Calculated properties

[HSE06] monoclinic ordered GaP0.25As0.75 [Cm, No. 8], neutral As on the Ga site (As_Ga) (site 1 of 8), relative to the pure elements, supercell of 32 atoms (remark: doubtful: it includes the strain energy of another functional's geometry): formation energy = 2.67 eV
[PBEsol] monoclinic In4AsP3S4 [Cm, No. 8]: density of states within about 0.4 eV of the Fermi level = 0.127 states/eV per atom, energy of mixing from InAsS and InPS in the P21/m structure = -3.382 meV/atom
[PBEsol] monoclinic Ag3SiF7 [Cm, No. 8]: lattice constant a = 8.634 Å, lattice constant b = 7.078 Å, lattice constant c = 5.797 Å
[HSE06] rhombohedral CaPd4In2Sn [R-3m, No. 166], neutral Ca on the In site (Ca_In), 32-atom supercell: density of states within about 0.4 eV of the Fermi level = 0.272 states/eV per atom
[N12] trigonal Fe5Co [P-3m1, No. 164], Zn substituting for Co (Zn_Co), 12.5% Zn-doped: density of states within about 0.4 eV of the Fermi level = 1.488 states/eV per atom, spin polarisation near the Fermi level = -43.32 %, net spin moment of the cell = 110.9 μB, largest spin moment on one atom = 2.530 μB
[PET-MAD-S 1.6 (machine-learned potential)] monoclinic ordered In0.5Ga0.5N [Pm, No. 6], Sc substituting for In (Sc_In) (site 2 of 3), substituted fraction x = 1/6: substitution energy = -3.43 eV
[r2SCAN] hexagonal TaAl [P63/mmc, No. 194]: lattice constant a = 2.923 Å, lattice constant c = 9.216 Å
[r2SCAN+rVV10] tetragonal Sc2BiO [P4/nmm, No. 129], (001) surface plane, 8.3 Å thick: density of states within about 0.2 eV of the Fermi level = 0.690 states/eV per atom
[rVV10] hexagonal KZnP [P63/mmc, No. 194]: volume = 24.6 Å³ per atom; vs observed: volume = 24.48 Å³/atom (diffraction)
[evGW0@r2SCAN] orthorhombic ZrSeS [Imma, No. 74]: theoretical band gap = 0.87 eV; vs observed: ZrSeS (P-3m1): band gap = 1.46 eV (single crystal, n-type, approximate)
[HSE06] orthorhombic TaRh2 [Pnma, No. 62], (001) surface plane, 8.2 Å thick: density of states within about 0.2 eV of the Fermi level = 0.447 states/eV per atom
[PBEsol] rhombohedral Hf2ZnC [R-3m, No. 166], (11-20) surface plane, 4.9 Å thick: density of states within about 0.2 eV of the Fermi level = 0.945 states/eV per atom